Computed values

## Zr$_2$MoAu in P4/mmm
DFT-HSE06 results
bulk modulus: 146 GPa

## Sb$_6$S$_3$Se$_2$Te$_4$ in Cm, P = 4.5 GPa
DFT (LDA) results
calculated band gap: 0.0 eV

## Ga$_5$PAs$_2$Sb$_2$ in R3m, in the unit cell of In$_5$PAs$_2$Sb$_2$
DFT-HSE06 results
calculated band gap: 0.0 eV

## lutetium scandium oxide in P2$_1$/m
DFT-PBEsol results
lowest optical phonon at the zone centre (negative if imaginary): 113.1 cm⁻¹
mean electronic relative permittivity: 4.848
long-wavelength refractive index (mean over directions): 2.202

## rock-salt GaN in Fm-3m
DFT (LDA) results
volume: 9 Å³/atom
experiment: GaN (P63mc): volume = 11.52 Å³/atom (diffraction)

## CdAgBi in P6$_3$mc
vdW-DF-cx+U results
calculated band gap: 0.0 eV

## ZnAl$_2$SnO$_6$ in P$\bar{3}$m1, in the unit cell of CdAl$_2$SnO$_6$
HSEsol results
calculated smallest direct gap: 0.447 eV

## iron digermanide in I4/mcm, under biaxial strain of +2.4% in the (110) plane
HSEsol results
density of states within about 0.2 eV of the Fermi level: 0.240 states/eV per atom
spin polarisation near the Fermi level: 33.81 %
largest spin moment on one atom: 2.642 μB
energy relative to the unstrained cell: 12.59 meV/atom
mean in-plane stress, positive in tension: 5.273 GPa
experiment: unstrained FeGe2 (tetragonal Al2Cu type, I4/mcm): ordered moment = 1.2 μB (for Fe)

## ordered Mg$_{0.6}$Zn$_{0.4}$O in C2/m, under biaxial strain of +1.5% in the (010) plane
MACE-MPA-0 (machine-learned potential) results
remark: without LO-TO splitting
highest zone-center phonon frequency: 511 cm-1

## Ag$_2$ZnSiSe$_4$ in Pc
DFT-r2SCAN results
shear modulus (Hill average): 17.44 GPa
Young's modulus (Hill average): 47.45 GPa
highest zone-centre vibration of the computed cell: 411.4 cm⁻¹
Poisson's ratio (Hill average): 0.360
longitudinal speed of sound in a polycrystal: 3.856 km/s
transverse speed of sound in a polycrystal: 1.803 km/s

## AgAu$_2$TeSe$_3$I in Cm
DFT-r2SCAN results
shortest distance from Au to its first shell of neighbours: 2.461 Å
longest distance from Au to its first shell of neighbours: 3.360 Å

## PbSi2CGe2 in Imm2
PET-MAD-S 1.6 (machine-learned potential) results
formation energy: 0.4 eV/atom

## InGa$_5$B$_2$Sb$_8$ in R3m, uniaxially strained by -2% along [11$\bar{2}$0]
DFT-r2SCAN results
lattice constant a: 4.221 Å
lattice constant c: 83.76 Å
density: 5.700 g/cm³
mean distance to the nearest neighbour: 2.517 Å
shortest distance from Ga to its first shell of neighbours: 2.596 Å
longest distance from Ga to its first shell of neighbours: 2.645 Å

## CoNiCuSn$_2$ in P3m1, under biaxial strain of +2% in the (11$\bar{2}$0) plane
r2SCAN-L results
volume: 16 Å³/atom

## germanium carbide in P4$_2$/mnm
PET-OMat-S (machine-learned potential) results
energy relative to the R3m structure: 88.36 meV/atom

## ordered In$_{0.4}$Al$_{0.6}$Sb in I$\bar{4}$m2
DFT-r2SCAN results
elastic constant C13: 38.08 GPa
elastic constant C33: 75.67 GPa
elastic constant C44: 35.50 GPa
Poisson's ratio (Hill average): 0.268
Vickers hardness (empirical estimate): 4.225 GPa
longitudinal speed of sound in a polycrystal: 4.278 km/s

## ScSbSe in I4/mmm
SevenNet-0 (machine-learned potential) results
lowest optical phonon at the zone centre (negative if imaginary): -45.03 cm⁻¹

## V$_2$ZrN in Cmmm
MACE-MPA-0 (machine-learned potential) results
remark: doubtful: the cell is unstable against strain in DFT
bulk modulus: 147 GPa

## In$_4$GaAs$_4$Sb in I$\bar{4}$m2
DFT-HSE06 results
calculated smallest direct gap: 0.219 eV

## TiMn$_2$O$_6$ in P$\bar{3}$1m
DFT-r2SCAN results
remark: not the ground state
calculated band gap: 1.5 eV

## Cu$_2$CdGeS$_3$Se in Cm
DFT-PBEsol results
elastic Debye temperature: 290.2 K

## ordered BaS$_{0.5}$Te$_{0.5}$ in R$\bar{3}$m
DFT (LDA) results
calculated band gap: 1.3 eV

## Ta$_2$PdSi$_2$ in Immm
HSE03 results
remark: without LO-TO splitting
highest zone-center phonon frequency: 503 cm-1

## Al$_3$PAs$_2$ in P3m1, uniaxially strained by +1% along [1$\bar{1}$00]
DFT-r2SCAN results
mean transverse strain: -0.240 %

## Ru2AlSi in Fm-3m, -0.5% uniaxial strain along [110]
r2SCAN+rVV10 results
density of states within about 0.2 eV of the Fermi level: 0.389 states/eV per atom
mean Fermi velocity: 6.674 10⁵ m/s

## Al$_2$In$_3$NAs$_4$ in Cm
r2SCAN+rVV10 results
volume: 23 Å³/atom

## BiSbTi$_4$O$_{11}$ in Cm
BEEF-vdW results
mean electron effective mass: 1.65 m_e

## ScInAl$_2$N$_4$ in P$\bar{4}$m2
BLYP results
calculated band gap: 1.8 eV

## K$_3$In$_2$Br$_5$ in I4/mmm, +2.25% shear deformation between [110] and [001]
CAM-B3LYP results
energy relative to the unstrained cell: 0.280 meV/atom
shear stress: 0.105 GPa

## MgTlAsCl$_6$ in P312
PET-OMat-S (machine-learned potential) results
formation energy: -1.3 eV/atom

## ordered GaAs$_{0.75}$P$_{0.25}$ in Cm
DFT-PBEsol results
volume: 22 Å³/atom

## KRbSiF$_2$Cl$_4$ in Cm
DD-PBE0 results
calculated band gap: 8.2 eV